Calculated properties

Within TASK, a 2D slab of monoclinic Ge2PtSe2Te2 (space group C2/m, #12) (thickness of 3 layers) is found to have an ionisation energy of 5.37 eV.
A 2D slab of Bi2In3SbTe9 was studied in HISS (remark: doubtful), where its ionisation energy equals 5.78 eV.
orthorhombic PbSbO2I (100) (space group Cmcm, #63) (8.6-Å-thick slab) was studied in PBEsol, where its ionisation energy equals 5.87 eV.
Within PBEsol, trigonal Eu2H3Br (11-20) (space group P-3m1, #164) (4.0-Å-thick slab) is found to have an ionisation energy of 2.34 eV.
Within r2SCAN+SOC, orthorhombic BaAu2SnS4 (010) (space group I222, #23) (11.5-Å-thick slab) is found to have an ionisation energy of 6.13 eV.
A 2D slab of monoclinic Mo2S2SeTe (space group Cm, #8) (1 ML) was studied in rMGGAC (remark: doubtful), where its ionisation energy equals 5.98 eV.
Within r2SCAN, rhombohedral Li4ZnN2 (11-20) (space group R-3m, #166) (5.4-Å-thick slab) is found to have an ionisation energy of 3.94 eV.
Within PBEsol, monoclinic SiGe (010) (space group Cm, #8) (d_slab = 5.9 Å, hydrogen termination) is found to have an ionisation energy of 4.69 eV.
The (001) surface of monoclinic Ag2TeO3 (silver tellurite) (space group P2_1/c, #14) (3.6-Å-thick slab) was studied in MS1, where its ionisation energy equals 4.52 eV.
Within r2SCAN, orthorhombic GeSi2 (001) (space group Pmna, #53) (d_slab = 8.3 Å, hydrogen termination) is found to have an ionisation energy of 5.00 eV.
Within N12, the (100) surface of orthorhombic CaSnO3 (calcium stannate) (space group Pnma, #62) (11.4-Å-thick slab) is found to have an ionisation energy of 6.08 eV. As measured, CaSnO3 (Pnma) has an ionisation energy of 8.207 eV (film, 17 nm, in situ UPS).
Within HSE12, alpha-gadolinium sesquisulfide (001) (22.6-Å-thick slab) is found to have an ionisation energy of 4.89 eV.
Within r2SCAN, the (100) surface of tetragonal LiZnPO4 (lithium zinc phosphate) (space group I-4, #82) (11.8-Å-thick slab) is found to have an ionisation energy of 8.02 eV.
Within HSE06, tetragonal BaZnSe2 (101) (space group P4_2/m, #84) (4.3-Å-thick slab) is found to have an ionisation energy of 5.65 eV.
The (001) surface of Tl2ZnF4 (space group I4/mmm) (6.9 Å film) was studied in HSE06, where its ionisation energy equals 6.86 eV.
A (11-20) film of TlCdInBr6 (about 10 Å thick, with Cl for the outermost Br) was studied in EV93, where its ionisation energy equals 6.80 eV.
Within r2SCAN+SOC, orthorhombic Pb2CdS3 (001) (space group Cmcm, #63) (5.8-Å-thick slab) is found to have an ionisation energy of 4.83 eV.
The (11-20) surface of FrLuS2 (space group R-3m) (4.0 Å film) was studied in sX-LDA, where its ionisation energy equals 5.50 eV.
hexagonal La2PdNiSb2 (11-20) (space group P-6m2, #187) (6.7-Å-thick slab) was studied in HSE06, where its ionisation energy equals 4.00 eV.
The (010) surface of Sc2V2O7 (space group C2/m) (8.9 Å film) was studied in r2SCAN+D3(BJ), where its ionisation energy equals 3.61 eV.
Within HSE06, a (001) film of NbGaF6 (about 13 Å thick (on the ordered crystal's own axes)) is found to have an ionisation energy of 7.91 eV.
hexagonal gallium phosphide (11-20) (7.7-Å-thick slab) was studied in rVV10, where its ionisation energy equals 5.66 eV. Experimentally, GaP (F-43m) has an ionisation energy of 5.86 eV.
The (010) surface of orthorhombic CdS (cadmium sulphide) (space group Pmmn, #59) (6.4-Å-thick slab) was studied in LDA, where its ionisation energy equals 6.14 eV. In the lab, CdS (P63mc) shows an ionisation energy of 7.21 eV.
Within LDA, trigonal Cd3HgTe4 (11-20) (space group P3m1, #156) (4.6-Å-thick slab) is found to have an ionisation energy of 5.70 eV.